Computed values

MgSiF6 (space group P312, #149) was studied in r²SCAN, where its energy of formation equals -3.60 eV per atom.

Within HSE06, CaAg2O2 (space group P4_12_12, #92) is found to have an energy of formation of -1.22 eV per atom.

IrO(OH) (space group R3m, #160) was studied in r2SCAN+rVV10, where its energy of formation equals -0.80 eV per atom.

AuPS4 (space group P4_2/mcm, #132) was studied in r²SCAN, where its energy of formation equals -0.20 eV per atom.

Ba2MnReO6 (space group R-3m, #166) was studied in PBE+U, where its energy of formation equals -2.52 eV per atom.

Within r²SCAN, Li6NBr3 (space group Fm-3m, #225) is found to have an energy of formation of -1.18 eV per atom.

Within r²SCAN, Nb7O11 (space group P-4m2, #115) is found to have an energy of formation of -2.54 eV per atom.

Within PBE, L12 Pt3Pb is found to have an energy of formation of -0.07 eV per atom.

SrI2 (space group R-3m, #166) was studied in r2SCAN+rVV10, where its energy of formation equals -1.93 eV per atom. Experimentally, SrI2 (Pbca) has a formation enthalpy of -570 kJ/mol (298 K).

Within r2SCAN+rVV10, TeO2 (space group Fdd2) is found to have an energy of formation of -1.10 eV per atom. Experimentally, TeO2 (P43212) has a formation enthalpy of -322.7 kJ/mol (298.15 K).

Ni2(AsO4)F (space group I4_1/amd, #141) was studied in r2SCAN+U, where its energy of formation equals -1.58 eV per atom.

Within r²SCAN, B1 PbS is found to have an energy of formation of -0.67 eV per atom. Measurements on PbS (Fm-3m) find a formation enthalpy of -100.4 kJ/mol, or -0.5203 eV/atom (298 K).

zinc-blende MgO was studied in r2SCAN+U, where its energy of formation equals -2.90 eV per atom. When MgO (rock salt, Fm-3m) is measured, the formation enthalpy is -143.9 kcal/mol.

NaGeBr3 (space group Cc, #9) was studied in r2SCAN+rVV10, where its energy of formation equals -1.04 eV per atom.

Within r²SCAN, MnFeGaGe2 (space group P3m1) is found to have an energy of formation of 0.01 eV per atom.

Within r²SCAN, KPF6 (space group R-3, #148) is found to have an energy of formation of -3.02 eV per atom. As measured, KPF6 (phase not stated) has a formation enthalpy of -2350.6 kJ/mol, or -3.0453 eV/atom.

NaBa2Fe3O9 (space group P6_3/mmc, #194) was studied in r2SCAN+U, where its energy of formation equals -1.89 eV per atom.

Na5Tl3Fe2O10 (space group C2/m, #12) was studied in r2SCAN+U, where its energy of formation equals -1.45 eV per atom.

MnVTe2 (space group P-3m1, #164) was studied in r²SCAN, where its energy of formation equals -0.59 eV per atom.

NaCaP3O9 (space group P-1, #2) was studied in r²SCAN, where its energy of formation equals -2.62 eV per atom.

Mn2RuPt9 (space group P-3m1, #164) was studied in r²SCAN, where its energy of formation equals -0.34 eV per atom.

SrEu2Ti2O7 (space group I4/mmm, #139) was studied in PBE, where its energy of formation equals -3.11 eV per atom.

Within PBEsol, Na2SnS3 (space group Cc) is found to have an energy of formation of -0.81 eV per atom.

Within r2SCANh, Cs2MgH4 (space group I4/mmm, #139) is found to have an energy of formation of -0.33 eV per atom.